Computed values

We ran PET-OMAD-S+D3(BJ) (machine-learned potential) on a two-dimensional (2D) nanosheet of monoclinic Hf<sub>2</sub>Sn<sub>2</sub>Se<sub>3</sub>S<sub>5</sub> in #8 (thickness 1 layer) and found that its formation energy is -0.9 eV/atom.
When hexagonal lutetium monotelluride in #194 is calculated with PET-OMAD-S (machine-learned potential), the formation energy is -1.1 eV/atom.
We ran r²SCAN on rhombohedral ordered Ta<sub>0.25</sub>Nb<sub>0.75</sub>C in #166 (remark: doubtful: it includes the strain energy of another functional's geometry) and found that its formation energy is -0.7 eV/atom.
When Nb2Cd3Sb3P in R3m is calculated with LAK (remark: doubtful: it includes the strain energy of another functional's geometry), the formation energy is 0.1 eV/atom.
We ran PBE+D4 on Sr4As2O in I4/mmm (remark: doubtful: it includes the strain energy of another functional's geometry) and found that its formation energy is -1.6 eV/atom.
When a two-dimensional (2D) nanosheet of trigonal HfSeTe in #156 (thickness 1 layer) is calculated with vdW-DF-cx (remark: doubtful: it includes the strain energy of another functional's geometry), the formation energy is -1.0 eV/atom.
We ran PBEsol on InGa3Al2P2As4 in Pm and found that its formation energy is -0.4 eV/atom.
When trigonal BaAlSiH in #156 is calculated with PBEsol, the formation energy is -0.5 eV/atom.
When a two-dimensional (2D) nanosheet of 1T-vanadium ditelluride in #164 (thickness 1 layer) is calculated with LDA (remark: doubtful: it includes the strain energy of another functional's geometry), the formation energy is -0.2 eV/atom.
We ran PBEsol on demicheleite-(I) (bismuth sulfoiodide) and found that its formation energy is -0.5 eV/atom. When it is measured, the formation enthalpy is -116.3 kJ/mol (powder, 298 K, decomposition pressure measurements).
We ran PET-OMat-S (machine-learned potential) on Co3Ni3Sb2 in P4mm and found that its formation energy is 0.0 eV/atom.
When monoclinic ordered Cs<sub>0.5</sub>K<sub>1.5</sub>Se<sub>3</sub> in #8 is calculated with LDA, the formation energy is -0.8 eV/atom.